* Pt₂Fe₅ (No. 12): r²SCAN (remark: doubtful: it includes the strain energy of another functional's geometry) energy of formation -0.14 eV/atom
* ZrAg₈ (No. 139): SevenNet-l3i5 (machine-learned potential) elastic constant C44 36.60 GPa, Poisson's ratio (Hill average) 0.377, longitudinal speed of sound in a polycrystal 3.610 km/s, transverse speed of sound in a polycrystal 1.604 km/s, elastic Debye temperature 203.2 K
* HgPbCs₂Cl₆ (No. 225), uniaxially strained by -1.2% along [111]: PET-MAD-S 1.6+D3(BJ) (machine-learned potential) energy relative to the unstrained cell 0.362 meV/atom, uniaxial stress, positive in tension -0.293 GPa
* silicon(IV) oxide (No. 1), uniaxially strained by -1% along [100]: PET-OMat-S+D3(BJ) (machine-learned potential) volume 17.1 Å³/atom; vs measured: unstrained SiO2 (P1): volume 14.74 Å³/atom (diffraction)